Relaxed structures from a DFT study of Pd on Pb's site in PbS (Fm-3m)

They can include metastable forms and reference structures, such as a clean host or a free molecule. Learned potentials proposed many of the starting structures, and made any amorphous part.

A periodic cell (Pb26PdS27, charge -2), relaxed in r2SCAN+rVV10 with forces of up to 0.10 eV/Å left:
54
Lattice="8.9129 0 -8.9129 0 8.9129 -8.9129 8.9129 8.9129 0" pbc="T T T"
Pb 14.875 14.888 -17.805
Pb 5.984 8.907 -14.877
Pb 11.804 8.918 -14.854
Pb 8.889 11.816 -14.876
Pb 17.796 14.896 -14.879
S 11.858 11.901 -14.83
S 14.835 14.832 -14.812
S 8.877 8.901 -14.713
Pb 5.952 5.944 -11.854
Pb 11.868 5.957 -11.865
Pb 8.893 8.902 -11.876
S 11.914 8.928 -11.902
Pb 5.967 11.888 -11.863
S 8.933 11.91 -11.871
Pb 11.869 11.878 -11.869
S 11.899 14.845 -11.878
S 8.935 5.926 -11.837
Pb 2.92 8.918 -11.815
S 5.999 8.917 -11.841
Pb 14.864 8.919 -11.808
S 14.858 11.9 -11.837
Pb 8.9 14.906 -11.797
S 8.894 2.894 -8.87
S 5.916 5.908 -8.869
Pb 8.886 5.862 -8.891
S 11.863 5.927 -8.906
Pb 5.954 8.9 -8.894
Pb 11.893 8.901 -8.884
S 14.736 8.901 -8.862
Pb 14.873 11.824 -8.893
S 5.948 11.9 -8.869
Pb 8.898 11.901 -8.89
S 11.894 11.917 -8.907
S 8.88 14.731 -8.858
Pb 11.787 14.911 -8.905
S 8.821 8.829 -8.835
S 3.012 8.91 -8.79
Pb 11.844 5.943 -5.957
Pb 8.902 8.903 -5.954
S 11.851 8.917 -5.976
Pb 11.859 11.887 -5.964
S 5.918 2.984 -5.897
S 2.952 5.932 -5.917
S 8.898 5.906 -5.892
Pb 5.925 5.964 -5.926
S 5.884 8.909 -5.875
Pb 5.93 11.852 -5.933
S 8.895 11.9 -5.926
S 3.023 3.024 -3
S 8.808 8.899 -3.011
Pb 0.02 2.888 -2.886
S 5.947 5.931 -2.923
Pd 0.939 0.483 -0.938
Pb 2.89 2.893 -0.019

A periodic cell (Pb63PdS64, charge -2), relaxed in r2SCAN+rVV10:
128
Lattice="-11.8838 0 11.8838 0 11.8838 11.8838 -11.8838 11.8838 0" pbc="T T T"
Pb -11.886 14.777 2.921
S -2.977 2.964 2.975
S -5.948 5.939 2.972
Pb -2.967 5.93 2.963
S -8.921 8.903 2.972
S -11.895 11.875 3.049
Pb -8.983 11.885 2.965
Pb -5.943 0.002 5.943
S -5.932 2.973 5.932
Pb -11.882 5.936 5.946
S -8.912 5.949 5.934
Pb -5.943 5.944 5.939
S -2.975 5.939 5.944
Pb -14.849 8.917 5.942
S -11.889 8.9 5.949
Pb -8.928 8.922 5.94
S -5.946 8.91 5.943
S -14.871 11.879 5.947
Pb -11.898 11.878 5.91
Pb -5.948 11.887 5.948
Pb -14.843 14.843 5.94
Pb -8.921 14.848 5.934
S -11.88 14.854 5.944
Pb -11.882 17.824 5.946
S -8.914 11.887 5.969
S -8.863 3.01 8.864
Pb -14.84 5.924 8.928
S -11.881 5.938 8.915
Pb -8.915 5.941 8.913
S -5.936 5.949 8.909
Pb -17.832 8.925 8.926
S -14.861 8.9 8.913
Pb -11.882 8.907 8.919
S -8.909 8.917 8.907
Pb -5.943 8.923 8.924
S -2.975 8.901 8.918
S -17.774 11.889 8.919
Pb -14.845 11.88 8.916
Pb -8.929 11.884 8.93
S -5.968 11.887 8.913
Pb -11.878 14.841 8.922
Pb -5.935 14.848 8.92
Pb -17.811 14.852 8.912
S -14.84 14.854 8.91
S -8.9 14.871 8.9
Pb -14.842 17.828 8.926
S -11.885 17.82 8.909
Pb -8.922 17.834 8.919
Pb -8.952 0.006 8.951
Pb -11.847 2.887 8.981
S -11.871 11.876 8.956
Pb -2.965 11.884 8.98
Pb -11.882 20.853 8.983
Pd -10.896 0.564 10.894
Pb -8.984 2.887 11.845
S -11.9 2.923 11.9
S -14.869 5.932 11.889
Pb -11.886 5.881 11.885
S -8.918 5.941 11.879
Pb -5.948 5.936 11.88
S -17.837 8.904 11.885
Pb -14.86 8.898 11.89
S -11.896 8.881 11.894
Pb -8.922 8.91 11.88
S -5.951 8.9 11.886
Pb -2.923 8.966 11.889
Pb -17.816 11.888 11.879
S -14.881 11.876 11.901
Pb -11.877 11.872 11.877
S -8.957 11.879 11.872
Pb -5.911 11.877 11.897
S -3.05 11.876 11.894
S -11.884 14.807 11.886
Pb -8.924 14.842 11.878
Pb -2.924 14.779 11.884
S -17.814 14.853 11.875
Pb -14.849 14.85 11.884
S -5.943 14.855 11.879
S -14.872 17.821 11.889
S -8.912 17.822 11.883
Pb -5.948 17.825 11.88
Pb -11.891 17.861 11.886
S -11.904 20.721 11.903
Pb -8.989 20.853 11.879
S -20.759 11.857 11.999
Pb -8.93 5.925 14.838
Pb -17.842 8.923 14.844
Pb -5.945 8.917 14.846
Pb -8.918 11.881 14.843
S -20.806 14.85 14.844
Pb -17.842 14.839 14.84
Pb -11.885 14.85 14.847
Pb -5.941 14.844 14.841
S -8.911 14.855 14.841
Pb -14.851 17.825 14.847
Pb -8.93 17.83 14.841
Pb -11.892 20.85 14.803
Pb -14.801 23.759 14.799
S -11.892 5.932 14.866
S -14.867 8.901 14.864
Pb -11.893 8.898 14.857
S -8.917 8.9 14.859
S -17.835 11.88 14.869
Pb -14.867 11.878 14.865
S -11.901 11.878 14.88
S -5.947 11.88 14.87
S -14.865 14.855 14.863
S -17.832 17.821 14.855
S -11.892 17.822 14.87
S -14.863 20.792 14.859
Pb -14.848 8.923 17.838
S -11.888 8.903 17.835
Pb -8.928 8.924 17.829
S -14.87 11.88 17.835
Pb -11.881 11.885 17.813
S -8.921 11.889 17.774
Pb -14.842 14.838 17.84
S -17.821 14.859 17.821
S -11.875 14.852 17.815
Pb -8.913 14.853 17.811
S -20.796 17.83 17.822
Pb -17.829 17.824 17.826
S -14.858 17.82 17.829
S -17.829 20.797 17.826
S -11.998 11.856 20.756
S -14.844 14.849 20.804
S -17.824 17.829 20.793
S -20.802 20.802 20.8

A periodic cell (Pb26PdS27, charge -2), relaxed in r2SCAN+rVV10:
54
Lattice="8.9129 0 -8.9129 0 8.9129 -8.9129 8.9129 8.9129 0" pbc="T T T"
Pb 11.797 8.927 -14.855
S 11.873 11.922 -14.859
Pb 17.787 14.902 -14.905
S 8.87 8.932 -14.759
S 14.842 14.855 -14.821
S 8.939 5.922 -11.86
Pb 5.953 5.953 -11.887
Pb 11.855 5.962 -11.89
Pb 8.903 8.928 -11.901
S 11.921 8.931 -11.915
S 8.943 11.935 -11.863
Pb 11.855 11.885 -11.901
S 14.884 11.921 -11.851
S 11.932 14.848 -11.912
S 6.015 8.93 -11.844
Pb 14.85 8.929 -11.818
Pb 11.783 14.958 -8.963
S 8.903 3.026 -8.873
S 5.924 5.932 -8.884
Pb 8.886 5.897 -8.928
S 11.882 5.92 -8.92
Pb 14.864 5.988 -8.919
Pb 5.99 8.928 -8.921
Pb 11.892 8.914 -8.913
S 14.764 8.923 -8.873
S 5.935 11.918 -8.883
Pb 8.884 11.938 -8.921
S 11.89 11.939 -8.917
Pb 14.867 11.854 -8.917
S 8.893 14.792 -8.875
S 3.065 8.931 -8.78
S 8.847 8.9 -8.831
Pb 8.878 2.943 -5.995
Pb 11.839 5.948 -6.002
Pb 5.918 5.979 -5.964
Pb 8.909 8.924 -5.988
S 11.852 8.931 -6.013
Pb 14.892 8.922 -6.005
Pb 5.917 11.871 -5.973
Pb 11.846 11.897 -5.988
S 5.931 3.004 -5.905
S 2.963 5.94 -5.942
S 8.905 5.936 -5.898
S 5.895 8.928 -5.883
S 8.907 11.928 -5.911
S 3.03 3.02 -2.999
Pb 5.957 2.987 -2.968
S 8.797 8.922 -3.044
Pb 11.903 8.924 -3.007
S 5.971 5.941 -2.942
Pb 8.913 6.028 -2.916
Pb 8.922 11.812 -2.917
Pd 1.044 0.114 -1.022
Pb 2.87 2.892 -0.059

A periodic cell (Pb63PdS64, charge -2), relaxed in r2SCAN+rVV10:
128
Lattice="-11.8838 0 11.8838 0 11.8838 11.8838 -11.8838 11.8838 0" pbc="T T T"
Pb -0.015 2.904 2.916
S -2.989 2.967 2.973
S -5.958 5.939 2.97
Pb -2.979 5.935 2.961
S -8.929 8.902 2.96
Pb -5.967 8.921 2.953
S -11.902 11.88 3.032
Pb -8.996 11.881 2.988
S -5.947 2.968 5.93
Pb -2.971 2.966 5.938
S -8.924 5.941 5.934
Pb -5.951 5.944 5.934
S -2.987 5.939 5.941
Pb -0.012 5.945 5.943
S -11.896 8.903 5.948
Pb -8.935 8.919 5.939
S -5.953 8.906 5.937
Pb -2.971 8.921 5.949
S -14.883 11.879 5.941
Pb -11.906 11.881 5.901
Pb -5.962 11.88 5.948
Pb -8.935 14.843 5.936
S -11.894 14.856 5.947
S -8.927 11.881 5.986
S -8.885 2.985 8.869
S -11.896 5.927 8.91
Pb -8.93 5.925 8.914
S -5.952 5.941 8.906
Pb -17.822 8.908 8.915
S -14.858 8.901 8.909
Pb -11.891 8.902 8.913
S -8.916 8.902 8.9
Pb -5.955 8.919 8.919
S -2.975 8.902 8.913
S -17.755 11.882 8.923
Pb -14.845 11.879 8.908
S -11.879 11.878 8.947
Pb -8.943 11.88 8.926
S -5.999 11.881 8.912
Pb -5.953 14.842 8.92
Pb -17.818 14.854 8.912
S -14.853 14.857 8.908
Pb -11.889 14.855 8.912
S -8.914 14.866 8.899
Pb -14.847 17.836 8.921
S -11.897 17.83 8.908
Pb -8.932 17.835 8.915
Pb -3 11.881 8.982
Pd -10.79 0.127 10.782
Pb -9.004 2.863 11.84
S -11.923 3 11.905
S -14.881 5.937 11.885
Pb -11.895 5.885 11.878
S -8.927 5.929 11.879
Pb -5.961 5.932 11.878
S -17.841 8.907 11.875
Pb -14.859 8.902 11.883
S -11.907 8.927 11.89
Pb -8.933 8.902 11.874
S -5.963 8.902 11.879
Pb -2.927 8.972 11.88
Pb -17.787 11.886 11.872
S -14.881 11.88 11.894
Pb -11.878 11.88 11.859
S -8.963 11.88 11.863
Pb -5.918 11.879 11.887
S -3.048 11.88 11.886
S -11.901 14.826 11.889
Pb -2.931 14.787 11.881
S -17.833 14.852 11.872
Pb -14.86 14.858 11.881
Pb -8.932 14.857 11.874
S -5.96 14.855 11.877
S -14.881 17.824 11.885
S -8.926 17.829 11.88
Pb -5.96 17.827 11.878
Pb -11.897 17.876 11.876
S -11.921 20.749 11.904
S -20.732 11.871 12.053
Pb -8.939 5.92 14.828
Pb -11.9 8.901 14.839
S -8.926 8.901 14.841
Pb -5.955 8.91 14.839
Pb -8.927 11.88 14.827
Pb -2.921 11.88 14.787
Pb -17.852 14.838 14.834
Pb -5.954 14.849 14.837
S -20.815 14.854 14.841
Pb -11.899 14.858 14.838
S -8.925 14.856 14.837
Pb -14.862 17.824 14.845
Pb -8.939 17.838 14.83
Pb -11.898 20.856 14.795
S -11.902 5.938 14.864
S -14.874 8.906 14.857
S -17.839 11.88 14.867
Pb -14.874 11.88 14.857
S -11.909 11.882 14.867
S -5.955 11.879 14.867
S -14.874 14.854 14.858
S -17.842 17.819 14.853
S -11.902 17.825 14.864
S -14.872 20.793 14.856
S -8.939 11.882 17.738
S -11.892 8.907 17.827
Pb -8.932 8.909 17.805
S -14.882 11.879 17.825
Pb -11.89 11.884 17.77
Pb -5.939 11.88 17.804
Pb -14.852 14.838 17.835
S -17.835 14.854 17.819
S -11.889 14.851 17.823
Pb -8.93 14.854 17.802
S -20.807 17.822 17.819
Pb -17.836 17.818 17.819
S -14.871 17.819 17.825
Pb -11.896 17.815 17.827
S -17.834 20.792 17.817
Pb -14.857 20.793 17.822
S -12.062 11.875 20.723
Pb -8.871 11.877 20.736
S -14.856 14.854 20.799
S -17.836 17.822 20.79
Pb -14.846 17.806 20.805
S -20.783 20.788 20.768
Pb -11.873 9.001 20.863
Pb -11.861 14.751 20.866
Pb -20.879 20.883 23.739

A periodic cell (Pb26PdS27, charge -2), relaxed in r2SCAN+rVV10:
54
Lattice="8.9129 0 -8.9129 0 8.9129 -8.9129 8.9129 8.9129 0" pbc="T T T"
Pb 6.007 8.907 -14.856
S 8.992 8.918 -14.798
S 11.964 11.89 -14.827
S 14.94 14.849 -14.821
S 8.991 5.917 -11.852
Pb 3.023 8.905 -11.872
Pb 8.932 8.907 -11.929
Pb 11.847 11.879 -11.919
S 14.906 11.926 -11.885
S 11.978 14.85 -11.853
Pb 14.867 14.852 -11.923
S 6.045 8.94 -11.837
S 11.916 8.927 -11.845
S 8.99 11.932 -11.849
Pd 16.744 8.964 -10.041
Pb 8.917 5.904 -8.96
Pb 14.935 11.775 -8.993
Pb 8.92 11.91 -8.958
Pb 11.839 14.878 -8.962
S 9.001 3.026 -8.87
S 6.018 5.913 -8.889
S 11.987 5.931 -8.881
S 3.088 8.915 -8.886
Pb 5.949 8.906 -8.947
S 9.004 8.906 -8.87
Pb 11.851 8.906 -8.91
S 6.025 11.932 -8.89
S 11.969 11.902 -8.886
S 9 14.786 -8.874
S 14.828 8.916 -8.738
Pb 8.914 2.926 -6.022
Pb 5.96 5.935 -6.028
Pb 11.874 5.938 -6.004
Pb 2.91 8.903 -6.049
S 6.031 8.926 -5.968
Pb 8.967 8.906 -6.025
Pb 5.954 11.877 -6.029
Pb 11.877 11.87 -6.001
Pb 8.913 14.882 -6.034
S 6.027 3 -5.912
S 3.059 5.944 -5.909
S 8.996 5.928 -5.889
S 11.983 8.918 -5.897
S 8.991 11.91 -5.904
Pb 5.885 8.902 -3.079
Pb 5.957 2.971 -3.008
Pb 2.934 5.935 -3.001
S 5.998 5.941 -2.967
S 9.143 8.92 -3.041
S 3.059 2.997 -2.94
Pb 8.891 6.032 -2.943
Pb 8.883 11.779 -2.941
Pb 6.023 6.035 -0.075
Pb 2.938 2.93 -0.046

A periodic cell (Pb63PdS64, charge -2), relaxed in r2SCAN+rVV10:
128
Lattice="-11.8838 0 11.8838 0 11.8838 11.8838 -11.8838 11.8838 0" pbc="T T T"
Pb -0.036 2.907 2.883
S -2.998 2.975 2.94
S -5.975 5.941 2.943
S -8.941 8.911 2.944
Pb -9.019 11.884 2.865
Pb -14.837 11.883 2.968
S -11.92 11.883 3.019
S -5.975 2.973 5.91
Pb -2.994 2.966 5.915
S -8.941 5.941 5.91
Pb -5.981 5.939 5.904
S -3.004 5.94 5.911
Pb -0.032 5.948 5.918
S -11.918 8.907 5.922
Pb -8.961 8.917 5.904
S -5.98 8.912 5.905
Pb -11.925 11.884 5.871
S -8.925 11.883 5.901
Pb -5.997 11.884 5.887
Pb -8.96 14.85 5.902
S -11.918 14.861 5.922
S -14.87 11.884 5.977
Pb -3.083 11.883 8.801
S -8.945 2.976 8.887
Pb -5.971 2.966 8.891
S -11.912 5.931 8.882
Pb -8.969 5.927 8.889
S -5.973 5.94 8.881
Pb -2.993 5.954 8.892
S -14.888 8.904 8.88
Pb -11.919 8.909 8.884
S -8.95 8.904 8.878
Pb -5.994 8.912 8.885
S -3.032 8.907 8.853
Pb -20.802 11.883 8.934
S -17.792 11.884 8.899
Pb -14.875 11.886 8.893
S -11.905 11.882 8.92
Pb -8.968 11.883 8.879
S -6.039 11.885 8.907
S -14.888 14.869 8.88
Pb -11.92 14.857 8.887
S -8.951 14.862 8.878
Pb -5.992 14.857 8.884
S -11.911 17.836 8.881
Pb -8.967 17.841 8.889
Pb -0.061 9.011 8.953
Pb -9.002 2.906 11.849
Pb -11.92 5.884 11.849
Pb -14.884 8.909 11.85
Pb -8.956 8.907 11.848
S -5.967 8.911 11.848
Pb -2.931 9.011 11.823
S -20.749 11.883 11.848
Pb -17.898 11.884 11.844
Pb -11.927 11.885 11.84
S -8.924 11.885 11.846
Pb -14.882 14.858 11.849
S -5.968 14.855 11.847
Pb -11.922 17.883 11.847
S -11.893 3.02 11.876
S -14.886 5.931 11.856
S -8.93 5.943 11.855
Pb -5.967 5.948 11.852
S -17.846 8.906 11.851
S -11.906 8.929 11.863
S -14.849 11.882 11.863
Pb -6.02 11.884 11.858
S -11.906 14.839 11.864
S -17.846 14.861 11.851
Pb -8.957 14.859 11.85
S -14.888 17.836 11.856
S -8.93 17.827 11.855
Pb -5.965 17.82 11.852
S -11.893 20.744 11.875
S -3.075 11.883 12.042
Pb -14.879 5.926 14.799
S -11.913 5.943 14.838
Pb -8.956 5.937 14.813
Pb -17.865 8.917 14.807
S -14.891 8.904 14.818
Pb -11.921 8.906 14.812
S -8.938 8.907 14.83
Pb -5.966 8.918 14.809
S -17.867 11.883 14.844
Pb -14.89 11.883 14.801
S -11.922 11.886 14.845
Pb -8.949 11.886 14.82
Pb -17.867 14.85 14.808
Pb -5.966 14.85 14.809
S -20.825 14.855 14.828
S -14.891 14.862 14.817
Pb -11.919 14.86 14.812
S -8.937 14.86 14.831
S -17.859 17.826 14.827
Pb -14.879 17.842 14.801
S -11.914 17.827 14.838
Pb -8.956 17.829 14.813
S -14.883 20.79 14.823
Pb -11.922 20.858 14.766
S -5.983 11.884 14.853
S -14.861 11.885 17.729
Pb -11.911 11.884 17.749
Pb -14.883 8.912 17.775
S -11.92 8.911 17.802
Pb -8.96 8.917 17.803
S -8.916 11.883 17.786
Pb -5.966 11.885 17.803
S -17.865 14.855 17.788
Pb -14.885 14.857 17.777
S -11.921 14.855 17.801
Pb -8.96 14.85 17.803
S -20.825 17.826 17.794
Pb -17.864 17.828 17.788
S -14.887 17.829 17.794
Pb -11.916 17.82 17.802
S -17.858 20.795 17.794
Pb -14.877 20.803 17.797
S -11.728 11.882 20.695
S -14.92 14.866 20.733
Pb -11.951 14.752 20.84
S -17.858 17.83 20.765
Pb -14.877 17.81 20.776
S -20.829 20.79 20.769
Pb -17.855 20.803 20.775
Pd -13.053 11.932 22.602
Pb -14.812 14.753 23.701
Pb -20.886 20.859 23.73

A periodic cell (Pb63PdS64, charge -1, atomic moments summing to 0.8 μB), relaxed in r2SCAN+rVV10:
128
Lattice="-11.8838 0 11.8838 0 11.8838 11.8838 -11.8838 11.8838 0" pbc="T T T"
S -2.976 2.959 2.943
S -5.957 5.937 2.947
S -8.924 8.915 2.959
Pb -11.9 8.96 2.972
S -11.885 11.885 3.046
Pb -2.982 2.949 5.903
S -5.96 2.966 5.917
S -8.933 5.946 5.924
Pb -5.971 5.931 5.911
S -2.994 5.932 5.912
Pb -0.024 5.924 5.904
Pb -8.944 8.92 5.923
S -5.97 8.907 5.92
Pb -3.006 8.902 5.902
S -14.865 11.875 5.89
Pb -11.906 11.89 5.886
S -8.914 11.888 5.923
S -11.901 14.868 5.923
S -11.909 8.916 5.981
Pb -11.904 2.981 8.941
S -8.926 2.978 8.895
Pb -5.966 2.956 8.893
Pb -8.943 5.942 8.896
S -5.967 5.937 8.887
Pb -3.001 5.92 8.883
S -11.906 5.992 8.894
S -14.89 8.908 8.892
Pb -11.907 8.925 8.907
S -8.938 8.919 8.899
Pb -5.972 8.904 8.885
S -3.015 8.871 8.861
Pb -0.06 8.895 8.875
S -17.84 11.882 8.89
Pb -14.865 11.878 8.878
Pb -8.93 11.891 8.884
S -5.948 11.878 8.899
S -14.873 14.836 8.886
Pb -11.899 14.84 8.883
Pb -5.954 14.849 8.899
S -8.927 14.868 8.889
S -11.912 17.838 8.9
Pb -8.938 17.832 8.897
S -11.881 11.91 8.96
Pd -0.473 10.963 10.979
Pb -2.978 8.91 11.838
S -2.639 11.823 11.794
Pb -17.901 11.876 11.846
Pb -8.987 2.912 11.856
S -11.891 3.058 11.873
S -14.865 5.906 11.854
Pb -11.901 5.908 11.868
S -8.91 5.943 11.864
Pb -5.97 5.922 11.86
S -17.85 8.905 11.864
Pb -14.872 8.903 11.86
Pb -8.933 8.91 11.871
S -5.958 8.913 11.86
S -11.896 8.976 11.895
S -20.742 11.876 11.86
S -14.782 11.867 11.855
Pb -11.905 11.88 11.86
S -8.759 11.888 11.867
Pb -5.933 11.876 11.858
Pb -14.881 14.843 11.859
S -5.946 14.85 11.859
S -17.844 14.857 11.861
S -11.893 14.879 11.873
Pb -8.906 14.866 11.863
S -14.865 17.802 11.855
Pb -11.918 17.793 11.87
S -8.916 17.83 11.864
Pb -5.955 17.814 11.859
Pb -8.976 20.845 11.867
S -11.901 20.77 12.026
Pb -14.764 23.749 14.749
Pb -11.897 2.912 14.773
Pb -14.866 5.921 14.813
Pb -8.937 5.934 14.83
Pb -17.853 8.912 14.822
S -14.873 8.9 14.822
Pb -11.901 8.906 14.824
S -8.925 8.91 14.847
Pb -5.952 8.919 14.829
Pb -20.867 11.881 14.77
S -17.841 11.88 14.84
Pb -14.877 11.879 14.818
Pb -8.903 11.886 14.842
S -5.936 11.879 14.835
Pb -17.848 14.846 14.824
Pb -5.941 14.839 14.819
S -20.81 14.853 14.832
S -14.872 14.854 14.834
Pb -11.896 14.861 14.845
S -8.916 14.862 14.841
S -17.84 17.824 14.833
Pb -14.866 17.825 14.824
S -11.9 17.83 14.85
Pb -8.937 17.835 14.829
S -14.872 20.794 14.831
S -11.899 5.94 14.852
S -11.892 11.888 14.883
S -11.915 8.922 17.821
Pb -8.938 8.918 17.81
Pb -17.855 11.88 17.782
S -14.863 11.874 17.786
Pb -11.912 11.888 17.781
S -8.918 11.886 17.813
Pb -5.954 11.878 17.792
Pb -14.867 14.847 17.801
Pb -20.822 14.853 17.794
S -17.844 14.851 17.805
S -11.902 14.866 17.812
Pb -8.939 14.853 17.811
S -20.817 17.829 17.808
Pb -17.853 17.82 17.799
S -14.879 17.821 17.8
Pb -11.907 17.83 17.813
S -17.85 20.791 17.805
Pb -14.876 20.802 17.8
Pb -14.865 11.865 20.763
Pb -8.981 11.888 20.82
S -11.91 12.028 20.784
S -14.875 14.849 20.775
S -17.849 17.824 20.773
Pb -14.873 17.824 20.782
S -20.842 20.809 20.789
Pb -17.858 20.8 20.779
Pb -14.776 14.781 23.728

A periodic cell (Pb26PdS27, charge -1, atomic moments summing to 0.8 μB), relaxed in r2SCAN+rVV10:
54
Lattice="8.9129 0 -8.9129 0 8.9129 -8.9129 8.9129 8.9129 0" pbc="T T T"
Pb 14.876 17.788 -14.858
S 11.957 11.864 -14.786
S 14.94 14.829 -14.8
S 8.98 8.887 -14.743
Pb 8.918 8.87 -11.919
Pb 5.926 11.831 -11.907
Pb 11.842 11.817 -11.918
Pb 14.838 14.83 -11.909
Pb 11.884 17.789 -11.87
S 8.974 5.91 -11.832
S 6.024 8.895 -11.806
S 12.002 8.896 -11.84
S 8.977 11.864 -11.828
S 14.913 11.868 -11.831
S 11.945 14.828 -11.809
Pd 17.248 8.924 -9.495
S 8.873 2.504 -8.956
Pb 8.858 5.878 -8.972
Pb 8.865 11.741 -8.966
Pb 14.787 11.827 -8.95
Pb 11.696 14.921 -8.963
S 8.862 15.377 -8.967
S 6.001 5.911 -8.863
S 11.904 5.924 -8.853
S 3.09 8.886 -8.858
Pb 5.913 8.867 -8.909
Pb 11.9 8.867 -8.888
S 6.004 11.858 -8.859
S 11.893 11.866 -8.858
S 8.995 8.87 -8.836
S 14.863 8.89 -8.773
Pb 8.866 2.837 -6.104
Pb 8.864 14.925 -6.135
Pb 5.91 5.934 -5.986
Pb 11.831 5.903 -6.006
Pb 2.952 8.877 -5.96
Pb 5.909 11.819 -5.987
Pb 11.826 11.848 -6.01
S 6.021 2.963 -5.89
S 3.045 5.93 -5.871
S 8.985 5.922 -5.925
Pb 8.939 8.869 -5.928
S 11.942 8.895 -5.891
S 8.979 11.872 -5.938
S 5.995 8.898 -5.837
Pb 2.931 5.935 -3.003
Pb 8.875 5.916 -3.01
S 9.065 8.892 -2.967
Pb 8.876 11.824 -3.038
S 3.031 2.962 -2.902
S 6.003 5.923 -2.915
Pb 6.03 8.877 -2.889
Pb 2.809 2.84 -0.047
Pb 5.902 5.915 -0.036

A periodic cell (Pb26PdS27), relaxed in r2SCAN+rVV10:
54
Lattice="8.9129 0 -8.9129 0 8.9129 -8.9129 8.9129 8.9129 0" pbc="T T T"
Pd 8.917 8.914 -17.819
S 8.913 8.915 -15.369
Pb 6.014 8.909 -14.916
S 14.856 14.884 -14.851
S 11.879 11.877 -14.842
Pb 5.954 5.94 -11.879
Pb 11.875 5.919 -11.868
S 8.912 5.959 -11.901
Pb 8.923 8.91 -11.861
Pb 5.957 11.881 -11.878
S 8.912 11.873 -11.894
Pb 11.878 11.904 -11.868
S 14.852 11.878 -11.869
S 11.876 14.88 -11.87
Pb 8.913 2.965 -11.806
Pb 2.914 8.911 -11.822
S 5.972 8.914 -11.837
S 11.853 8.911 -11.842
Pb 8.912 14.858 -11.81
Pb 6.028 2.971 -8.919
Pb 11.82 2.965 -8.903
S 8.913 3.145 -8.904
Pb 8.916 5.902 -8.915
S 5.916 5.964 -8.903
S 11.897 5.957 -8.907
S 2.452 8.915 -8.901
Pb 5.975 8.91 -8.914
S 8.917 8.912 -8.911
Pb 11.86 8.911 -8.913
S 15.379 8.914 -8.908
S 5.921 11.871 -8.899
Pb 8.924 11.924 -8.911
S 11.903 11.866 -8.903
S 8.908 14.681 -8.911
Pb 6.02 14.852 -8.919
Pb 11.811 14.856 -8.904
Pb 8.929 2.966 -6.013
Pb 5.964 5.923 -5.957
Pb 2.962 8.911 -5.959
S 5.97 8.916 -5.961
Pb 8.923 8.91 -5.971
S 11.851 8.914 -5.964
Pb 5.966 11.9 -5.954
Pb 8.925 14.856 -6.018
S 5.942 2.946 -5.935
Pb 11.886 5.941 -5.947
S 2.966 5.95 -5.934
S 8.908 5.954 -5.918
S 8.908 11.869 -5.912
Pb 11.888 11.882 -5.948
S 2.961 2.943 -2.954
S 5.939 5.95 -2.962
Pb 5.967 8.911 -2.955
S 8.904 8.913 -2.439

A periodic cell (Pb26PdS27, charge -1, net moment 1 μB), relaxed in HSE06:
54
Lattice="8.9129 0 -8.9129 0 8.9129 -8.9129 8.9129 8.9129 0" pbc="T T T"
S 8.881 8.722 -14.856
S 11.805 11.86 -14.933
S 14.801 14.851 -14.904
Pb 8.943 11.907 -14.801
Pb 11.937 14.861 -14.844
S 8.883 5.89 -11.961
S 8.867 11.865 -11.97
S 11.851 14.825 -11.951
Pb 6.005 5.957 -11.852
S 5.919 8.902 -11.877
Pb 8.944 8.877 -11.872
S 11.886 8.878 -11.945
Pb 11.932 11.863 -11.853
S 14.806 11.876 -11.937
Pb 2.958 8.904 -11.838
Pb 5.988 11.889 -11.834
Pb 8.969 14.884 -11.81
S 8.838 2.933 -9.096
S 11.868 5.911 -8.984
S 5.913 5.978 -8.964
S 9.084 8.791 -9.019
S 3.134 8.9 -8.952
S 11.849 11.871 -8.998
S 5.875 11.951 -8.962
S 8.907 14.663 -8.985
Pb 5.988 2.991 -8.871
Pb 8.978 5.944 -8.91
Pb 2.989 5.988 -8.896
Pb 5.922 8.921 -8.922
Pb 11.898 8.911 -8.911
S 15.123 9 -8.885
Pb 2.991 11.853 -8.899
Pb 8.962 11.89 -8.903
Pb 6.09 14.907 -8.874
Pd 8.39 0.851 -8.022
Pb 5.977 0.026 -5.952
S 5.847 2.996 -5.96
S 2.926 5.911 -6.017
S 8.861 5.856 -6.021
Pb 2.969 8.91 -5.976
S 11.861 8.881 -5.983
S 8.831 11.798 -6.045
Pb 8.956 14.818 -5.959
Pb 3.006 2.962 -5.917
Pb 5.979 5.969 -5.907
S 5.872 8.91 -5.909
Pb 8.941 8.893 -5.938
Pb 5.984 11.872 -5.931
S 8.908 8.87 -3.139
S 2.935 2.94 -3.049
S 5.914 5.935 -3.009
Pb 8.95 11.815 -2.966
Pb 3.024 5.954 -2.935
Pb 6.037 8.932 -2.934

A periodic cell (Pb26PdS27, charge -1, net moment 1 μB), relaxed in DD-RSH-CAM:
54
Lattice="8.9129 0 -8.9129 0 8.9129 -8.9129 8.9129 8.9129 0" pbc="T T T"
Pb 5.971 8.929 -14.856
S 11.807 11.862 -14.93
S 14.799 14.849 -14.901
S 8.878 8.717 -14.845
Pb 8.944 11.907 -14.794
Pb 11.937 14.86 -14.841
S 8.884 5.889 -11.957
S 8.87 11.874 -11.976
S 11.852 14.824 -11.951
Pb 6.003 5.956 -11.853
S 5.913 8.901 -11.873
Pb 8.94 8.88 -11.874
S 11.885 8.879 -11.945
Pb 11.932 11.866 -11.853
S 14.807 11.876 -11.935
Pb 2.956 8.904 -11.836
Pb 5.989 11.89 -11.835
Pb 8.97 14.886 -11.808
S 8.842 2.957 -9.103
S 11.87 5.91 -8.984
S 5.909 5.979 -8.965
S 9.072 8.801 -9.013
S 11.85 11.876 -8.998
S 5.876 11.953 -8.965
S 8.906 14.667 -8.983
Pb 5.988 2.998 -8.877
Pb 8.976 5.945 -8.908
Pb 2.986 5.987 -8.897
S 3.119 8.902 -8.949
Pb 5.923 8.927 -8.917
Pb 11.904 8.916 -8.909
S 15.095 8.997 -8.884
Pb 2.991 11.858 -8.902
Pb 8.96 11.889 -8.9
Pb 6.088 14.912 -8.872
Pd 8.437 0.803 -8.084
S 5.853 2.991 -5.964
S 8.865 5.845 -6.013
S 2.928 5.908 -6.016
Pb 2.968 8.905 -5.972
S 11.861 8.881 -5.981
S 8.836 11.796 -6.047
Pb 8.955 14.818 -5.958
Pb 3.01 2.962 -5.921
Pb 5.98 5.967 -5.907
S 5.87 8.909 -5.907
Pb 8.935 8.894 -5.94
Pb 5.988 11.871 -5.933
S 2.94 2.943 -3.051
S 8.909 8.872 -3.132
S 5.914 5.934 -3.007
Pb 8.953 11.82 -2.963
Pb 3.025 5.953 -2.937
Pb 6.037 8.931 -2.93
